DFT results

According to PET-OMat-S+D3(BJ) (machine-learned potential), Li₂CdGeSe₂Te₂ in Fmm2 ((010) biaxial strain, ε = -1%) (remark: without LO-TO splitting) has an ω_max(Γ) of 425 cm-1.

At the HLE17 level, BaSrAg₂S₂Se in Cm (P = 2 GPa) shows a computed minimum direct band gap of 1.913 eV.

At the PBEsol level, Li₂NbAsO₆ in R-3 shows a formation energy per atom of -2.1 eV/atom.

At the r2SCAN level, B1 BaTe (P = 0.5 GPa) shows a me* of 0.38 m₀.

According to r2SCAN, BaCuZn2 in R-3m has a formation energy per atom of -0.2 eV/atom.

At the PBEsol level, ordered Ge₀.₆Si₀.₄ in R-3m ((0001) biaxial strain, ε = +1.5%) shows a volume per atom of 22 Å3/atom.

At the LDA level, Ca₂MgN₂ in C2/m ((001) in-plane biaxial strain of +1%, no out-of-plane cell relaxation) shows a strain-induced change in total energy of 1.921 meV atom⁻¹ and an average in-plane normal stress (+ tensile, − compressive) of 1.800 GPa.

At the r2SCAN+rVV10+SOC level, MoWTe4 in P-6m2 (1 + 1 superlattice) shows a me* of 0.47 m₀.

At the PBEsol level, rhombohedral BiFeO₃ ((10-10) in-plane biaxial strain of +2%, no out-of-plane cell relaxation) shows a largest atomic spin magnetic moment of 3.567 μB, a strain-induced change in total energy of 6.818 meV atom⁻¹ and an average in-plane normal stress (+ tensile, − compressive) of 4.252 GPa. As measured, unstrained BiFeO3 (perovskite, R3c) has an ordered moment of 3.7 μB (for Fe, neutron diffraction).

At the PBEsol level, TcPd₂PtO₆ in Cmmm (remark: without LO-TO splitting) shows an ω_max(Γ) of 644 cm-1.

At the r2SCAN level, t-ZrO₂ shows a static dielectric constant κ of 56. When it is measured, the static permittivity is 26 (tetragonal, ceramic, 298 K, at 100 kHz).

At the HSE06 level, TaZr₂W₂Mo in Amm2 shows a formation energy per atom of 0.1 eV/atom.

According to TM, cubic perovskite SrFeO₃ (uniaxially strained by +4.5% along [001]) has a net magnetic moment μ of 0.7 μB/atom. Experiment gives unstrained SrFeO3 (Pm-3m) a saturation moment per atom of 0.7 μB (in a saturating field, 4 K, pulsed-field magnetization along [111]).

At the PBEsol level, ZrRh₂Cu in P4/mmm shows a formation energy per atom of -0.6 eV/atom.

At the B1WC level, MgO in Fm-3m shows a computed minimum direct band gap of 6.273 eV. Experimentally, it has a band gap of 7.7 eV (approximate).

According to r2SCAN+rVV10, Cr₃WSb₈ in P422 has a volume per atom of 21 Å3/atom.

At the r2SCAN+D3(BJ) level, AgInSe2 in R-3m shows a volume per atom of 22 Å3/atom. Experiment gives AgInSe2 (I-42d) a volume of 27.00 Å³/atom (diffraction).

According to PBEsol, Co₂TaSi₂ in Fmmm has a D(E) averaged from about 0.4 eV below to about 0.4 eV above EF of 0.553 states/eV per atom and a highest Γ-point phonon frequency of the simulation cell of 577.5 cm-1.

At the r2SCAN+SOC level, TaV₂ in I4/mmm shows a D(E) averaged from about 0.2 eV below to about 0.2 eV above EF of 1.389 states/eV per atom and a mean Fermi velocity ⟨vF⟩ of 3.501 10⁵ m/s.

At the MACE-MPA-0 (machine-learned potential) level, LaPt2ZnSi2 in P-3m1 shows a C44 of 26.75 GPa, a ν_VRH of 0.388, a polycrystalline longitudinal elastic wave velocity vl of 3.962 km s⁻¹, a polycrystalline transverse sound velocity of 1.698 km s⁻¹ and a θD^el of 216.8 K.

According to PET-OMat-S (machine-learned potential), Pb₇Ge₄Si in P3m1 has a frequency of the lowest Γ-point optical mode (negative values denote imaginary frequencies) of 10.39 cm-1.

At the HSE06 level, ZrMoSe₃Te in P3m1 ((0001) biaxial strain, ε = -0.5%) shows a computed E_gap of 0.0 eV.

At the r2SCAN+D3(BJ) level, Ti6Al3C2N in Cm shows a formation energy per atom of -1.0 eV/atom.

According to BEEF-vdW, Cs4BeSb2 in R-3m has a volume per atom of 53 Å3/atom.